When Co2NiAg (space group P3m1) (+1% axial strain in the [0001] direction) is calculated with PBEsol, the cell parameter a is 2.570 Å, the unit-cell parameter c is 17.00 Å, the mass density is 9.713 g/cm3, the avg. NN distance rNN is 2.471 Å, the minimum first-shell distance around Ag is 2.570 Å and the maximum distance from Ag to its first-shell neighbors is 2.765 Å. We ran HSE06@PBE on Cd3ZnS2Se2 (space group Cmm2) and found that its theoretical Eg is 1.81 eV. We ran PET-MAD-S 1.6 (machine-learned potential) on Pd8PI (space group P-4) (+1% uniaxial strain along [110]) and found that its E(ε) − E(0) is 0.534 meV atom⁻¹ and its uniaxial tensile stress (negative in compression) is 1.084 GPa. We ran r²SCAN+D3(BJ) on B2NSb (space group Cmm2) and found that its mass density is 4.197 g/cm3, its avg. NN distance rNN is 1.631 Å, its cell parameter a is 2.945 Å, its unit-cell parameter b is 7.480 Å, its unit-cell parameter c is 5.653 Å and its Sb-site bond length averaged over the 3 nearest neighbours is 2.101 Å. When GaAl2PAs2 (space group P3m1) (biaxial ε∥ = +2%, (0001) plane) is calculated with GFN1-xTB (tight binding), the E(ε) − E(0) is 7.135 meV atom⁻¹ and the ⟨σ∥⟩ (tension positive) is 2.491 GPa. When beta-Mg2P2O7 (space group C2/m) is calculated with r²SCAN, the atomic volume is 10.6 Å³/atom. Measurements on it find a volume of 10.69 Å³/atom (diffraction). When WN (space group P63/mmc) is calculated with PET-OMAD-S (machine-learned potential), the formation enthalpy is -0.38 eV/atom. When WN (phase not stated) is measured, the formation enthalpy is -24 kJ/mol. We ran MACE-MPA-0 (machine-learned potential) on Sc3BiO6 (space group R3) (remark: without LO-TO splitting) and found that its top zone-centre optical mode is 606 cm^-1.